Task: estimate the HSE result for FeCu4S4 (I-42m) (+3% [001] uniaxial strain, lateral dimensions fixed).
Answer: density of states within about 0.2 eV of the Fermi level 0.278 states/eV per atom, spin polarisation near the Fermi level 90.58 %, largest spin moment on one atom 3.627 μB, energy relative to the unstrained cell 4.612 meV/atom and uniaxial stress, positive in tension 2.764 GPa

Q: What does HSE give for InS (indium(II) sulfide) (R-3m)?
A: The calculated smallest direct gap is 1.643 eV.
Experiment gives InS (Pnnm) a smallest direct gap of 2.45 eV (single crystal, 290 K, electroreflectance).

Q: What does HSE give for CdZn3S4 (Amm2)?
A: The calculated band gap is 2.85 eV.
When Cd0.25Zn0.75S (alloy, P63mc) is measured, the band gap is 3.2 eV (film, optical absorption).

Q: What does vdW-DF3-opt1 give for LaNi3Si (P4mm) (in the LaPd3Si lattice)?
A: The density of states within about 0.2 eV of the Fermi level is 0.843 states/eV per atom.

Task: estimate the GGA-PBEsol result for BaSrCuAs2 (Cmc2_1).
Answer: volume 27.0 Å³ per atom

Task: estimate the PET-OMAD-S (machine-learned potential) result for GaAl2B2N5 (Imm2).
Answer: bulk modulus 245 GPa

Q: What does r²SCAN give for CoPdZn10 (C2/m)?
A: The lowest optical phonon at the zone centre (negative if imaginary) is 90.89 cm⁻¹.

Task: estimate the G0W0+BSE result for monoclinic zirconium(IV) oxide (P2_1/c).
Answer: refractive index at 589 nm with excitons 2.262
In experiments on ZrO2 (P21/c), the refractive index is 2.19 (baddeleyite, at 589 nm).

Task: estimate the BEEF-vdW result for MgB (R-3m).
Answer: density of states within about 0.2 eV of the Fermi level 0.232 states/eV per atom and mean Fermi velocity 7.059 10⁵ m/s

Q: What does GGA-PBEsol give for GaAl3N4 (Amm2) (-1.5% biaxial (001) strain at constant perpendicular cell length)?
A: The calculated band gap is 3.06 eV.
Experiment gives Al0.75Ga0.25N (alloy, wurtzite, P63mc) a band gap of 5.25 eV (film, 300 K, deep-UV photoluminescence).

Task: estimate the PET-OMat-S (machine-learned potential) result for Sc2AlGa (Amm2) (remark: doubtful: the cell and its end members may not have kept one structure).
Answer: energy of mixing from ScGa and ScAl in the Cmcm structure 12.11 meV/atom

Task: estimate the HSE06+D3(BJ) result for Hf6TeSe3 (Amm2) (+1.5% biaxial (001) strain at constant perpendicular cell length).
Answer: calculated band gap 0.00 eV

Q: What does PET-OMat-S (machine-learned potential) give for RhPt2Zn4 (I4/mmm) (remark: doubtful: it relaxed to a cell whose proportions differ from the given one's by over 8%; without LO-TO splitting)?
A: The top optical phonon is 239 cm⁻¹.

Task: estimate the GGA-PBEsol result for HfZr2TiO8 (I-42m) (biaxial ε_∥ = -1%, (001) plane).
Answer: volume 10.7 Å³ per atom

Q: What does HSE give for LaYH4 (P4/mmm) (1/1 superlattice)?
A: The bulk modulus is 75 GPa.

Q: What does r²SCAN give for MgCd2HgS4 (I-42m) (remark: without LO-TO splitting)?
A: The top optical phonon is 345 cm⁻¹.

Q: What does PBEsol+D3(BJ) give for Sr2H2BrI (P4mm) (remark: doubtful)?
A: The mean electron mass is 0.48 electron masses.

Q: What does GGA-PBEsol give for MgHfZrPd (P4mm) (remark: without LO-TO splitting)?
A: The top optical phonon is 264 cm⁻¹.

Q: What does rev-vdW-DF2 give for TaNi6Sn (P4/mmm)?
A: The calculated band gap is 0.00 eV.

Task: estimate the WC result for Tl2LiYI6 (Fm-3m).
Answer: lowest optical phonon at the zone centre (negative if imaginary) -43.11 cm⁻¹

Q: What does GGA-PBEsol give for TiZr2Mo (Fm-3m)?
A: The density of states within about 0.2 eV of the Fermi level is 1.934 states/eV per atom, the mean Fermi velocity is 3.417 10⁵ m/s, the shear modulus (Hill average) is 21.02 GPa, the Young's modulus (Hill average) is 59.85 GPa, the elastic constant C11 is 161.6 GPa and the elastic constant C12 is 115.0 GPa.

Q: What does PET-OMat-S (machine-learned potential) give for Lu2O2Te (P-3m1) (-1% biaxial strain in the (10-10) plane) (remark: without LO-TO splitting)?
A: The top optical phonon is 466 cm⁻¹.

Task: estimate the r2SCAN+rVV10 result for PbSb2Te4 (R-3m).
Answer: calculated band gap 0.50 eV

Q: What does WC give for BaMgZnAl (F-43m) (at 1.5 GPa) (remark: without LO-TO splitting)?
A: The top optical phonon is 214 cm⁻¹.

Q: What does rVV10 give for Ga2SeTe2 (R-3m)?
A: The density of states within about 0.2 eV of the Fermi level is 0.413 states/eV per atom, the shear modulus (Hill average) is 9.87 GPa, the Young's modulus (Hill average) is 27.44 GPa, the elastic constant C11 is 69.84 GPa, the elastic constant C12 is 39.06 GPa and the elastic constant C13 is 28.53 GPa.

Q: What does SevenNet-l3i5 (machine-learned potential) give for CsTlK2I4 (P2/m)?
A: The volume is 49.4 Å³ per atom.

Task: estimate the GGA-PBEsol result for Rb2KTlI4 (P2/m).
Answer: lowest optical phonon at the zone centre (negative if imaginary) 21.19 cm⁻¹, mean electronic relative permittivity 3.461 and long-wavelength refractive index (mean over directions) 1.860

Task: estimate the GGA-PBEsol result for CaLaZr2O6 (R32).
Answer: lowest optical phonon at the zone centre (negative if imaginary) -101.1 cm⁻¹

Q: What does GGA-PBEsol give for Ta2CrCo (Fm-3m) (on the lattice of Ta2CrRu)?
A: The lowest optical phonon at the zone centre (negative if imaginary) is 146.4 cm⁻¹.

Task: estimate the HSE result for Mg4CuAl (I422).
Answer: density of states within about 0.2 eV of the Fermi level 0.355 states/eV per atom

Task: estimate the LDA result for CsRbLi2S2 (P4mm).
Answer: volume 22.8 Å³ per atom

Q: What does r²SCAN give for Y2NBi (P4/nmm) (biaxial ε_∥ = +2%, (110) plane)?
A: The lattice constant a is 4.582 Å, the lattice constant c is 9.244 Å, the density is 6.862 g/cm³, the mean distance to the nearest neighbour is 2.507 Å, the shortest distance from Bi to its first shell of neighbours is 3.200 Å and the longest distance from Bi to its first shell of neighbours is 3.950 Å.